crystal	space group	system	functional	result	measured
monoclinic Ta10NiPt	No. 12	-	LDA	DOS near EF (about ±0.4 eV) 0.925 states/eV per atom	-
monoclinic SnGe5S2Te4	No. 8	[100] axis strained by +2%, remaining dimensions unchanged	PET-MAD-S 1.6 (machine-learned potential)	minimum optical phonon frequency ω_min at the Γ point (imaginary modes negative) 41.27 cm^-1	-
hexagonal SiC	No. 187	under 2 GPa	PBEsol on HSE06 bands+SOC	electron mobility averaged over all directions at 300 K 269.2 cm²/(V s); electron mobility perpendicular to the c axis at 300 K 347.6 cm²/(V s); electron mobility parallel to c at 300 K 112.5 cm²/(V s); hole mobility at 300 K averaged over x, y and z 83.01 cm²/(V s); 300 K ab-plane hole mobility μh 98.84 cm²/(V s); μh,c (300 K) 51.36 cm²/(V s)	SiC (4-layer polytype, P63mc) at ambient pressure: electron mobility = 900 cm²/(V s) (300 K, handbook's upper value for pure samples); SiC (4H) at ambient pressure: hole mobility = 120 cm²/(V s) (300 K, bulk); SiC (4H, P63mc): electron mobility = 1000 cm²/(V s) (along c, 298 K, light doping, 1e14 cm-3); SiC (4H, P63mc) at ambient pressure: hole mobility = 120 cm²/(V s) (in the basal plane, 298 K), hole mobility = 120 cm²/(V s) (along c, 298 K); SiC (6H, P63mc): electron mobility = 400 cm²/(V s) (in the basal plane, 300 K, donor density 1e16 cm-3)
trigonal Li2SnF6	No. 162	-	r2SCAN	total (electronic + ionic) dielectric constant 7	-
Ga3Al3P4Sb2	Pmm2	-	TASK	hole effective mass (harmonic mean over directions) 0.271 mₑ	-
tetragonal Hf4GaP	No. 97	-	r2SCAN	(ρλ)_c 13.16 10⁻¹⁶ Ω m²	-
monoclinic CuCdGaS3	No. 8	-	r2SCAN	Debye temperature from elastic constants 300.2 K	-
orthorhombic SrPtO3	No. 74	-	HSE06	cell parameter a 5.491 Å; b-axis length 7.863 Å; length of lattice vector c 5.700 Å; D_calc 8.927 g/cm³; ⟨dNN⟩ 2.097 Å; shortest Pt–X distance (X in the first shell) 2.024 Å	-